Calculations on Rh2WO6 (P321) with r2SCAN+U with the gap of HSE06, with independent particles yield a film extinction coefficient at 365 nm of 1.29 and a film RI at 365 nm of 3.46.
With Boltzmann equation in the hybrid HSE06, we obtain for MoBO3 (R-3c) (temperature: 300) an average fractional linewidth Γ/ω at T = 300 K from the HSE06 phonon BTE of 0.61 % and a relative coherence contribution to the lattice thermal conductivity at 300 K (BTE, HSE06) of 0.87 %.
Calculations on Heusler Rh2MnAl with r²SCAN yield a maximum local magnetic moment of 3.88 μB, a magnetisation μ_0M of 0.00 T, a modulus of the electron spin polarization P(E_F) of 0.00 % and a FM stabilisation energy against the most favourable competing order of -20 meV per magnetic atom.
With r²SCAN, we obtain for Y3Mg (R-3m) (remark: the magnetic order is undecided) a maximum local magnetic moment of 0.63 μB, a magnetisation μ_0M of 0.18 T, a modulus of the electron spin polarization P(E_F) of 18 % and a FM stabilisation energy against the most favourable competing order of 3.5 meV per magnetic atom.
Calculations on rhombohedral Fe6 Li3 Na9 O32 P8 (R3, no. 146) with HSE06, on the structure from r2SCAN+U yield a clamped-ion dielectric permittivity ε(∞) of 2.50.
Calculations on orthorhombic Ga2 Hg1 Te4 (P212121, no. 19) with HSE yield a theoretical E_gap of 1.23 eV.
Calculations on orthorhombic O3 Po1 Sr1 (Imma, no. 74) with vdW-DF-cx yield a magnetization M of 0.00 Bohr magnetons per atom.
Calculations on rhombohedral Hf2 K2 N3 O2 Y1 (R-3m, no. 166) (temperature: 300) with HSE yield a HSE06 lattice thermal conductivity κ_lat in the c direction at 300 K from the phonon Boltzmann equation of 2.48 W/(m·K).
With r²SCAN, we obtain for tetragonal perovskite TiSnO3 (P4mm, no. 99) (remark: without LO-TO splitting) a highest phonon wavenumber at q = 0 (without LO–TO splitting) of 808 1/cm. In experiments on TiSnO3 (R-3), the highest zone-centre phonon is 706 cm⁻¹ (powder, 300 K, Raman).
With r2SCAN+rVV10, we obtain for trigonal Au3 Pb1 Rb1 Si2 Te6 (P312, no. 149) a magnetization M of 0.00 Bohr magnetons per atom.
Calculations on NaAu3Hf2O6 (C2/m) with r²SCAN yield a bulk modulus B of 112 GPa.
Calculations on triclinic Mo1 Zr4 (P-1, no. 2) with r²SCAN yield a bulk modulus B of 106 GPa.
With r2SCAN+rVV10, we obtain for triclinic As3 Ga1 Hg1 Si5 (P1, no. 1) a ρ of 4.83 g/cc, a ΔE vs. competing phases of 73 meV/atom and a cohesive energy of 3.76 eV/atom.
Calculations on tetragonal Be1 In2 Te4 (I-4, no. 82) with r²SCAN yield a magnetization M of 0.00 Bohr magnetons per atom.
Calculations on cubic B1 In2 La6 (Fm-3m, no. 225) with r²SCAN yield a ρ of 6.31 g/cc, a ΔE vs. competing phases of 52 meV/atom, a cohesive energy of 4.22 eV/atom and a N(E_F) of 0.83 per eV per atom.
Calculations on the (510) face of orthorhombic Al1 P1 (Iba2, no. 45) with r²SCAN yield an E_surf of 0.86 J/m².
Calculations on monoclinic B4 Ge1 O8 (C2, no. 5) (temperature: 300) with Boltzmann equation in r2SCAN yield an orientationally averaged κ_lat at 300 K from r2SCAN of 39.6 W/(m·K), a lowest principal lattice thermal conductivity at 300 K from the phonon Boltzmann equation with r2SCAN force constants of 30.80 W/(m·K), a ratio of κ_L in the most conductive direction to that in the least conductive at 300 K (Boltzmann transport, r²SCAN) of 1.69, a r2SCAN BTE mode-averaged phonon linewidth normalized by frequency at 300 K of 0.55 % and a relative coherence contribution to the lattice thermal conductivity at 300 K (BTE, r2SCAN) of 0.49 %.
With r²SCAN, we obtain for tetragonal K1 O9 Sr2 Ta3 (P4/mmm, no. 123) a variation of reflectance R with polarisation at 633 nm of 8 points, a mean imaginary relative permittivity ε″ due to interband transitions in the 800–2500 nm range of 0.3, a volume-normalized absorption cross-section of a small spherical particle in water, averaged over λ = 700–1350 nm of 54.5 μm² per μm³ and a volume-normalized absorption cross-section of a small spherical particle in water, averaged over λ = 400–700 nm of 4.9 μm² per μm³.
With Boltzmann equation in r2SCAN+rVV10, we obtain for orthorhombic Ga6 Li1 Si1 (Cmce, no. 64) (temperature: 300) a r2SCAN BTE mode-averaged phonon linewidth normalized by frequency at 300 K of 9.74 %.
With r²SCAN, we obtain for the (100) face of cubic Be1 Cl2 (Pa-3, no. 205) an E_surf of 0.24 J/m².
With GGA-PBEsol, we obtain for the (10-1) face of monoclinic Li1 N6 Ta1 Zr3 (C2, no. 5) an E_surf of 1.19 J/m².
With r2SCAN+U, we obtain for trigonal Cu3 O2 Rb1 (P-3m1, no. 164) a magnetization M of 0.00 Bohr magnetons per atom.
Calculations on monoclinic ordered In0.5Al1.5Te3 (Pm, no. 6) (gap: HSE06, wavelength: 589, thickness: 500) with r²SCAN yield a theoretical Kane energy at the minimum direct band gap of 0.07 eV.
With r2SCAN+rVV10, we obtain for Rb3AgAu3 (Imm2) a mean atomic volume of 32.9 Å³ per atom.
Calculations on cubic ordered Hg0.75Cd0.25Te (P-43m, no. 215) with r2SCAN+rVV10 yield a formation energy per atom of -0.25 eV/atom.
Calculations on monoclinic O5 Ti3 (C2/m, no. 12) with r2SCAN, harmonic yield a softest optical mode frequency at the Γ point (r2SCAN, negative for an unstable mode) of 199 1/cm, a max. phonon frequency at q = 0 (r2SCAN, without NAC) of 670 1/cm, a min. cell-doubling phonon freq. (r2SCAN, imaginary as negative) of -15 1/cm, a frequency of the most unstable phonon mode from r2SCAN (negative, or 0 if all modes are stable) of -15 1/cm and a highest phonon frequency calculated with r2SCAN of 687 1/cm.
With r²SCAN, we obtain for tetragonal Al1 Li1 Si1 Te4 (I-4, no. 82) a bulk modulus B of 24 GPa.
Calculations on trigonal H2 Mg1 Te2 (P-3m1, no. 164) with r2SCAN+rVV10 yield a magnetization M of 0.00 Bohr magnetons per atom.
Calculations on orthorhombic Ag3 Ge1 (Pmma, no. 51) (without spin polarization) with r²SCAN yield a theoretical E_gap of 0.00 eV.
Calculations on rhombohedral Al1 B6 Mg3 O1 (R3m, no. 160) with r²SCAN yield a magnetization M of 0.00 Bohr magnetons per atom.
With r2SCAN's bands fitted to HSE06's (with spin-orbit coupling), we obtain for monoclinic ordered In0.5Ga0.5Te (Cm, no. 8) a HSE06+SOC band gap of the bands used of 1.27 eV.
With r2SCAN+rVV10, we obtain for monoclinic Cr1 S3 Si1 (C2/m, no. 12) a theoretical monolayer E_g,dir − E_g of 0.11 eV, an isolated-layer ionization energy IE (work function if metallic) of 6.33 eV, a work function difference ΔΦ between the two faces of a free-standing layer of 0.00 eV, a theoretical bulk-to-monolayer band-gap widening of 0.27 eV and a 2D magnetization M_2D of a freestanding layer of 0 μB per nm².